Computed values

With SevenNet-0 (machine-learned potential), we obtain for orthorhombic Au2In3Sb2 in No. 42 (remark: doubtful: it relaxed to a cell whose proportions differ from the given one's by over 8%) a volume of 25.0 Å³ per atom. With HISS, we obtain for cubic ZrP12 in No. 225 a calculated band gap of 0.00 eV. Calculations on tetragonal CoAu5 in No. 123 with MACE-MPA-0 (machine-learned potential) yield an energy of formation of 0.10 eV per atom. With PBEsol, we obtain for scheelite-type LuVO4 in No. 88 (+0.8% uniaxial strain along [100]) (remark: doubtful) a hole mass (harmonic mean over directions) of 1.980 m_e. Calculations on Mn3Fe3PtCo in P4mm (+1.5% biaxial strain in the (001) plane) with PBEsol (remark: doubtful) yield a density of states within about 0.2 eV of the Fermi level of 1.202 states/eV per atom, a spin polarisation near the Fermi level of 2.68 %, a largest spin moment on one atom of 1.974 μB, an energy relative to the unstrained cell of 4.846 meV/atom and a mean in-plane stress, positive in tension of 4.807 GPa. With PBEsol, we obtain for rhombohedral Ti3MoIr4 in No. 166 a volume of 14.8 Å³ per atom. Calculations on monoclinic H4CoO2F2 in No. 12 with r2SCAN+SOC yield a net moment of 0.33 μB per atom. With PBEsol, we obtain for rhombohedral Na4BaAs2 in No. 166 (+3% biaxial strain in the (10-10) plane) a volume of 27.8 Å³ per atom. With HSE06, we obtain for orthorhombic TlGaTe2 in No. 40 a volume of 43.3 Å³ per atom. When TlGaTe2 (I4/mcm) is measured, the volume is 30.48 Å³/atom (diffraction). With LDA, we obtain for monoclinic Ni3AgSb2Bi in No. 8 (+1.5% uniaxial strain along [001], other dimensions held) a calculated band gap of 0.00 eV. Calculations on tetragonal KMg4Bi3 in No. 123 with r2SCAN+D3(BJ) yield a hole mass (harmonic mean over directions) of 0.334 m_e. With optB88-vdW, we obtain for monoclinic LuSc5SiSe3S2 in No. 8 a density of states within about 0.4 eV of the Fermi level of 0.465 states/eV per atom. With r2SCAN, we obtain for Ba2Li4Sn2SeS5Te2 in Cm a calculated smallest direct gap of 2.053 eV. With LC-ωPBE, we obtain for C6H12N2O4 in P-1 a calculated smallest direct gap of 10.59 eV. Calculations on CaCrF6 in R-3 with r2SCAN (remark: doubtful) yield a lattice constant a of 5.277 Å. Experimentally, CaCrF6 (R-3) has a = 5.336, c = 14.153 Å. With MACE-MPA-0 (machine-learned potential), we obtain for orthorhombic CoPt3Ni2Ta3 in No. 44 a volume of 15.4 Å³ per atom. With rVV10, we obtain for triclinic C4H9NO2Se in No. 2 (-0.5% uniaxial strain along [010]) a hole mass (harmonic mean over directions) of 2.439 m_e, an energy relative to the unstrained cell of -0.003 meV/atom and a uniaxial stress, positive in tension of -0.287 GPa. With rev-vdW-DF2, we obtain for TiZr2Se3Te3 in P3m1 a calculated band gap of 0.00 eV. With HISS, we obtain for tetragonal La3Ni2N3P2 in No. 139 a volume of 15.2 Å³ per atom. With PBEsol+U, we obtain for a freestanding sheet of AmOBr (+2.25% biaxial strain in its plane) an ionization potential of 6.63 eV. Calculations on hexagonal Y3RuPb3Ge2 in No. 189 (on the lattice of Y3RuGa3Ge2) with HSE06 yield a calculated band gap of 0.00 eV. With r2SCAN, we obtain for W5MoN6 in P3m1 (-2% biaxial strain in the (0001) plane) a volume of 11.4 Å³ per atom. Calculations on COSe in R3m (+3% biaxial strain in the (10-10) plane) with r2SCAN+D3(BJ) (remark: doubtful) yield a hole mass (harmonic mean over directions) of 2.357 m_e. With PBEsol, we obtain for cubic NpIn3 in No. 221 an energy of formation of 0.02 eV per atom.